Within PBE0, Sr2YTaO6 in P21/c is found to have a DFT-PBE0 energy gap Eg of 6.26 eV. In experiments on it, the band gap is 4.7 eV (powder, diffuse reflectance).
NaTl23Cu7MoBr48 in P-1 was studied in PBE0, where its DFT-PBE0 energy gap Eg equals 0.99 eV.
Within PBE0, GdGe39AsSe32S7 in P1 is found to have a DFT-PBE0 energy gap Eg of 2.04 eV.
La2Mo3O12 in P-421m was studied in PBE0, where its DFT-PBE0 energy gap Eg equals 5.98 eV. Measurements on La2Mo3O12 (crystalline La2Mo3O12 with isolated MoO4 tetrahedra, C2/c) find a band gap of 3.6 eV (powder, diffuse reflectance).
M'-YTaO4 in P2/c was studied in PBE0, where its DFT-PBE0 energy gap Eg equals 6.48 eV. In experiments on it, the optical gap is 5.1 eV (at an unstated temperature, from absorption and luminescence, on a powder).
Within PBE0, Rb2HfF6 in P-3m1 is found to have a DFT-PBE0 energy gap Eg of 10.31 eV.
calcium-ferrite-type CaGa2O4 in Pnma was studied in PBE0, where its DFT-PBE0 energy gap Eg equals 5.81 eV.
Er2O2(CN2) in P-3m1 was studied in PBE0 (remark: 4f levels left out), where its DFT-PBE0 energy gap Eg equals 5.97 eV.